Calculated properties

Mo2TcO8 (C2/m); r²SCAN+rVV10; calculated lowest direct bandgap 1.44 eV
Cs2S (Fm-3m); r²SCAN+rVV10; calculated lowest direct bandgap 2.70 eV
OsSbSe (P2_1/c); HSE06; calculated lowest direct bandgap 1.96 eV
AgAuCl4 (P2_1/c); HSE06; calculated lowest direct bandgap 1.65 eV
ordered Cs0.5Na0.5Te (I4/mcm); HSE06; calculated lowest direct bandgap 1.84 eV
LuBiF6 (P312); HSE06; calculated lowest direct bandgap 6.66 eV; density 4.05 g/cm3; formation energy with respect to competing phases 159 meV atom⁻¹
BiSbTe3 (R3m); HSE06; calculated lowest direct bandgap 0.64 eV
cubic CsSnI3 (Pm-3m); HSE06; calculated lowest direct bandgap 0.49 eV
Rb3As7 (R3m); HSEsol; calculated lowest direct bandgap 1.81 eV; density 3.55 g/cm3
Cs4Fe2O5 (C2); r²SCAN+rVV10; calculated lowest direct bandgap 2.32 eV
Li2PtI6 (P-31m); HSE06; calculated lowest direct bandgap 1.24 eV
PdSeS (P2_1/c); HSE06; calculated lowest direct bandgap 1.64 eV [experiment: PdSeS (alloy, Pbca): band gap 0.65 eV]
ordered In0.5Ga0.5Se (R3m); r²SCAN+rVV10; calculated lowest direct bandgap 0.88 eV
Bi2HgF8 (C2/m); PBEsol; calculated lowest direct bandgap 3.24 eV
rhombohedral NiF3 (R-3c); PBE; calculated lowest direct bandgap 0.54 eV
RuP4H4 (I222); HSE06; calculated lowest direct bandgap 2.93 eV